| compound | space group | case | experiment | theory | remark | result |
|---|---|---|---|---|---|---|
| Sn₂GeSiO₈ | Cmmm, No. 65 | - | - | r2SCAN | - | enthalpy of formation -2.0 eV atom⁻¹ |
| niobium vanadium oxide (NbVO₅) | Ama2, No. 40 | - | - | r²SCAN+D3(BJ)-ATM | without LO-TO splitting | highest Γ-point phonon frequency 1058 1/cm |
| MgSiF₆ | Fm3̄m, No. 225 | - | - | PBEsol | - | K0 92 GPa |
| La₂C₂P₄ClF | Pm, No. 6 | - | - | r2SCAN | - | calculated density 3.610 g/cm³; average distance from each atom to its closest neighbor 2.011 Å; cell length a 6.647 Å; unit-cell parameter b 4.588 Å; c-axis lattice parameter 7.428 Å; lattice parameter β (conventional cell) 102.8 degrees |
| Sr₂Cu₂PAs | P6̄m2, No. 187 | - | - | r2SCAN | without LO-TO splitting | highest Γ-point phonon frequency 234 1/cm |
| calcium hafnium nitride (CaHfN₂) | P4/nmm, No. 129 | - | - | r²SCAN+SOC | doubtful | me* 0.37 m_0 |
| Be₂Zn₃S₄Se | I4̄m2, No. 119 | +1.2% shear deformation between [100] and [001] | - | r2SCAN | - | strain-induced change in total energy 0.465 meV/atom; stress in shear 0.689 GPa |
| barium iron rhodium phosphide (BaFeRhP₂) | I4̄m2, No. 119 | uniaxially strained by +1% along [001] | - | HSE06 | without LO-TO splitting | highest Γ-point phonon frequency 412 1/cm |
| ruthenium nickel palladium silicide (Ru₄NiPd₃Si₄) | I4̄2m, No. 121 | - | - | PET-OMat-S (machine-learned potential) | doubtful: the cell is unstable against strain in DFT | polycrystalline shear modulus in the Voigt-Reuss-Hill approximation 36.80 GPa; Hill-averaged Young's modulus 103.5 GPa; C11 260.4 GPa; C12 121.7 GPa; C13 145.7 GPa; C33 335.0 GPa |
| LaPtSb | P63mc | - | - | rSCAN | - | density of states within about 0.2 eV of the Fermi energy 0.261 states/eV per atom |
| H₂As₂ZrO₆ | P3̄, No. 147 | - | - | LDA | - | C33 37.09 GPa; C44 35.15 GPa; maximum zone-centre vibrational frequency of the computational cell 2204 1/cm; Hill-averaged Poisson ratio 0.176 |
| lithium barium calcium antimonide (Li₂BaCaSb₂) | P3̄m1, No. 164 | - | - | LDA | - | enthalpy of formation -1.0 eV atom⁻¹ |
| Pb₂CdS₂Se | P3m1, No. 156 | - | - | HSE06 | - | enthalpy of formation -0.6 eV atom⁻¹ |
| AlInN2 | Pmn21 | - | - | PET-OMat-S (machine-learned potential) | - | average volume per atom 13 Å³/atom |
| RaMg2TeS2 | Immm | - | - | TASK | doubtful | hole effective mass (harmonic mean over directions) 0.505 m_0 |
| Nb₂Ta₂CN₃ | P3m1, No. 156 | keeping the Nb₂Mo₂CN₃ lattice | - | HSE06 | - | density of states within about 0.2 eV of the Fermi energy 0.333 states/eV per atom |
| SrCa₂PbTe₃Se | Pm, No. 6 | - | - | PBEsol | - | K0 41 GPa |
| NbSi4GeC4 | Cm | - | - | LDA | doubtful: it includes the strain energy of another functional's geometry | enthalpy of formation 0.1 eV atom⁻¹ |
| Rb₂CaI₃Cl | Immm, No. 71 | - | - | r2SCAN | - | theoretical bandgap energy 4.5 eV |
| V-Pt compound VPt₅ | Cmmm, No. 65 | - | - | PBEsol+DMFT | - | maximum long-time d-shell magnetic moment in the paramagnetic phase 0.765 Bohr magnetons; max. instantaneous d moment 2.001 Bohr magnetons; mass enhancement m*/m 1.304 |
| AgGaSeTe | I2₁2₁2₁, No. 24 | - | - | r2SCAN | - | theoretical Eg^dir 0.763 eV |
| Y₂Zr₂Ir₄AlGa | C222, No. 21 | - | - | HSE06 | - | theoretical bandgap energy 0.0 eV |
| MgCdS2 | P4/mmm | - | - | HSE06 | - | enthalpy of formation -1.1 eV atom⁻¹ |
| CdIn₂SiO₆ | R3̄, No. 148 | - | - | PBEsol+D3 | - | enthalpy of formation -1.9 eV atom⁻¹ |
| BaSrWMoO₈ | I4̄, No. 82 | - | - | HSE06 | without LO-TO splitting | highest Γ-point phonon frequency 962 1/cm |
| YAuSTe | R3̄m, No. 166 | - | - | r²SCAN+D3(BJ) | - | frequency of the lowest Γ-point optical mode (negative values denote imaginary frequencies) -40.47 1/cm; orientationally averaged electronic relative permittivity εr,∞ 10.39; orientationally averaged refractive index in the long-wavelength limit 3.224 |
| Hg₆SSe₂Te₃ | Pm, No. 6 | - | - | PBEsol | - | K0 46 GPa |
| orthorhombic SiS2 | Ibam | - | volume 24.96 Å³/atom (diffraction) | HSE06+D3 | - | average volume per atom 26 Å³/atom |
| RuSbAs | Pmn2₁, No. 31 | - | - | PBEsol | doubtful: the gap is so narrow that the bands may be inverted | me* 0.71 m_0 |
| Ti-Mo-Mn compound TiMo₂Mn | F4̄3m, No. 216 | - | - | MACE-MPA-0 (machine-learned potential) | - | frequency of the lowest Γ-point optical mode (negative values denote imaginary frequencies) 187.4 1/cm |
| β-Sn | I4₁/amd, No. 141 | uniaxially strained by -1% along [001] | unstrained Sn (β-Sn, I41/amd): highest zone-centre phonon 132.5 cm⁻¹ (Γ5 mode, neutron scattering) | GFN1-xTB (tight binding) | without LO-TO splitting | highest Γ-point phonon frequency 208 1/cm |
| Ta-Al-Pt compound TaAlPt₃ | Cmcm, No. 63 | - | - | PBEsol | without LO-TO splitting | highest Γ-point phonon frequency 268 1/cm |